First-principles data

Measurements on K2Si2O5 (Cc) find a volume of 15.15 Å³/atom (150 K, diffraction). At the r2SCAN+D3 level, K₂Si₂O₅ (Cc) shows a volume per atom of 15.0 Å³/atom.

In experiments on Ag5IO6 (R-3c), the volume is 13.63 Å³/atom (diffraction). According to PBE0, Ag5IO6 (R-3c) has a volume per atom of 13.9 Å³/atom.

In the lab, TmAs (Fm-3m) shows a volume of 23.28 Å³/atom (diffraction). According to r2SCAN meta-GGA, NaCl-type TmAs has a volume per atom of 23.3 Å³/atom.

Experimentally, SmAlO3 (Pnma) has a volume of 10.46 Å³/atom (diffraction). According to r2SCAN+D4, orthorhombic SmAlO₃ has a volume per atom of 10.4 Å³/atom.